Task: estimate the PBEsol result for Sr2TiPbO6 [No. 225] (same cell size and shape as Ba2TiPbO6) (remark: without LO-TO splitting).
Answer: highest zone-center phonon frequency 736 cm⁻¹

Q: What does optB88-vdW give for Cr3Si [Fm-3m] (remark: doubtful)?
A: The volume is 11.6 Å³ per atom.
As measured, Cr3Si (Pm-3n) has a volume of 11.81 Å³/atom (diffraction).

Task: estimate the PET-OMat-S (machine-learned potential) result for NbV2C [No. 63].
Answer: volume 12.0 Å³ per atom

Task: estimate the PBEsol+SOC result for Au2MgZn [No. 123] (same cell size and shape as Au2AgZn).
Answer: density of states within about 0.2 eV of the Fermi level 0.265 states/eV per atom